Task: estimate the Stillinger-Weber (force field) result for CdHgSTe (Pmm2).
Answer: volume 29.0 Å³/atom

Q: What does GGA-PBEsol give for ZnV2O6 (C2) (under biaxial strain of -0.75% in the (100) plane) (remark: doubtful)?
A: The volume is 12.9 Å³/atom.

Q: What does r2SCAN+D4 give for CdZnO2 (P3m1)?
A: The volume is 13.8 Å³/atom.

Measurements on Cu3PS4 (Pmn21) find a volume of 17.52 Å³/atom (diffraction).
Q: What does r2SCAN+D3(BJ) give for enargite-type Cu3PS4?
A: The volume is 16.8 Å³/atom.

Task: estimate the LAK result for CsLi2Br3 (P-4m2).
Answer: volume 29.8 Å³/atom

Measurements on unstrained TaCo3 (Pm-3m) find a volume of 12.36 Å³/atom (diffraction).
Q: What does r²SCAN give for L12 TaCo3 (under biaxial strain of -0.75% in the (001) plane)?
A: The volume is 11.6 Å³/atom.

Experimentally, unstrained NaInSe2 (R-3m) has a volume of 23.79 Å³/atom (diffraction).
Q: What does r²SCAN give for NaInSe2 (P-3m1) (-1% biaxial strain in the (0001) plane)?
A: The volume is 23.8 Å³/atom.

When Bi3O4Br (Pnna) is measured, the volume is 19.23 Å³/atom (diffraction).
Q: What does GGA-PBEsol give for Bi3O4Br (P4/mmm)?
A: The volume is 17.8 Å³/atom.